First-principles data

AlMo2W (space group Ama2), -2.4% uniaxial strain along [001]
functional: r2SCAN
density of states within about 0.2 eV of the Fermi level: 0.422 states/eV per atom
energy relative to the unstrained cell: 9.177 meV/atom
uniaxial stress, positive in tension: -8.114 GPa

CuIn2 (space group Fm-3m)
functional: r2SCAN
volume: 20.8 Å³/atom

AgMgZn2 (space group Fm-3m), at 8 GPa
functional: PBE+D3(BJ)
volume: 14.8 Å³/atom

β-NaFeO2-type zinc germanium dinitride, +1.5% biaxial strain in the (001) plane
functional: PET-OMat-S (machine-learned potential)
volume: 12.0 Å³/atom
experiment: unstrained ZnGeN2 (Pna21): volume = 11.40 Å³/atom (diffraction)

Fe4Ga8Nd (space group I4/mmm)
functional: PBE
lattice constant a: 8.807 Å
lattice constant c: 5.075 Å

chalcopyrite magnesium silicon nitride (space group I-42d), at 7.5 GPa
functional: LAK
volume: 10.2 Å³/atom

BaO5Zr2 (space group C2/m)
functional: PBEsol
density: 5.502 g/cm³
mean distance to the nearest neighbour: 2.097 Å
lattice constant a: 18.31 Å
lattice constant b: 4.117 Å
lattice constant c: 9.831 Å
β of the conventional cell: 102.3 °

PdSeS (space group Pca21), -3% uniaxial strain along [010]
functional: rev-vdW-DF2
calculated band gap: 0.00 eV
experiment: unstrained PdSeS (PdS2 type): band gap = 0.65 eV

karrooite (magnesium dititanate) (space group Cmcm)
functional: GFN1-xTB (tight binding)
volume: 9.9 Å³/atom
experiment: volume = 11.37 Å³/atom (diffraction)

ScAlN2 (space group P3m1), on the lattice of InAlN2
functional: LDA
calculated band gap: 2.74 eV

CGeSiSn (space group Cm)
functional: PBEsol
volume: 18.0 Å³/atom

AlAs5Ga4 (space group Imm2), +1.5% uniaxial strain along [010]
functional: PBE0@PBE
calculated band gap: 1.96 eV
experiment: Al0.2Ga0.8As (alloy, F-43m): band gap = 1.76 eV (film, low temperature, -400 mV bias, photocurrent onset)

S4TiZr (space group P2_1/m)
functional: MACE-MPA-0+D3(BJ) (machine-learned potential)
energy of formation: -1.46 eV/atom

Eu2AgCuSb2 (space group P-6m2)
functional: SCAN
remark: doubtful
density of states within about 0.2 eV of the Fermi level: 0.529 states/eV per atom
spin polarisation near the Fermi level: 97.16 %

Bi3S6Sb (space group R3m)
functional: SevenNet-0+D3(BJ) (machine-learned potential)
energy of formation: -0.44 eV/atom

CsMnNiF6 (space group Imma)
functional: PBE+U
largest spin moment on one atom: 3.850 μB